Compound & Symmetry & Case & observed & Method & Remark & Result \\
\hline
SrAuMnAs$_2$ & I$\bar{4}$m2, no. 119 & - & - & optB88-vdW & doubtful: it includes the strain energy of another functional's geometry & formation energy -0.5 eV/atom \\
CdSe & - & sheet & - & HSEsol & doubtful & electron affinity 3.9 eV \\
MnZn$_4$ & Im$\bar{3}$m, no. 229 & - & - & PW91 & not the ground state & net magnetic moment 0.0 μB/atom \\
TlGaTe$_2$ (thallium gallium telluride) & I4/mcm, no. 140 & - & - & DFT-PBEsol & - & lowest optical phonon at the zone centre (negative if imaginary) 23.98 cm⁻¹ \\
MgGeN$_2$ (magnesium germanium nitride) & P3m1, no. 156 & - & MgGeN2 (Pna21): band gap 4.28 eV (film, optical transmittance) & DFT-PBEsol & doubtful: the gap is so narrow that the bands may be crossed or inverted & calculated smallest direct gap 0.086 eV \\
Na$_2$NiO$_2$ & Immm, no. 71 & +2% uniaxial strain along [100] & - & DFT-PBEsol & - & calculated smallest direct gap 1.040 eV \\
BaSrTi$_2$O$_6$ (BST50) & Fm$\bar{3}$m, no. 225 & -1.5% biaxial strain in the (001) plane & - & WC & - & volume 12 Å³/atom \\
ordered Sc$_{0.5}$In$_{0.5}$N & R$\bar{3}$m, no. 166 & - & - & SevenNet-0 (machine-learned potential) & without LO-TO splitting & highest zone-center phonon frequency 532 cm-1 \\
CdMnSe2 & Pm & - & - & DFT-PBEsol & - & largest spin moment on one atom 4.034 μB \\
MgCu$_2$ & I4/mmm, no. 139 & +1.5% uniaxial strain along [100] & - & WC & doubtful & energy relative to the unstrained cell -0.431 meV/atom \\
ZrSn$_3$S$_8$ & R$\bar{3}$m, no. 166 & - & - & DFT-r2SCAN & - & formation energy -0.8 eV/atom \\
CsCl-type MgTl & - & - & a = 3.628 Å (CsCl type) & DFT-PBEsol & - & lattice constant a 3.605 Å; density 8.103 g/cm³; mean distance to the nearest neighbour 3.122 Å \\
Hf2ZrNbO8 & Pmm2 & - & - & SevenNet-l3i5 (machine-learned potential) & without LO-TO splitting & highest zone-center phonon frequency 645 cm-1 \\
tetragonal strontium stannate & I4/mcm, no. 140 & - & SrSnO3 (Pnma): volume 13.07 Å³/atom (diffraction) & DFT-PBE & - & volume 14 Å³/atom \\
L12 ScIn$_3$ & - & - & - & r²SCAN+SOC & - & calculated band gap 0.0 eV \\
w-indium nitride & - & - & band gap 0.7 eV (wurtzite, 298 K, approximate) & DFT-r2SCAN & doubtful: the gap is so narrow that the bands may be crossed or inverted & calculated smallest direct gap 0.075 eV \\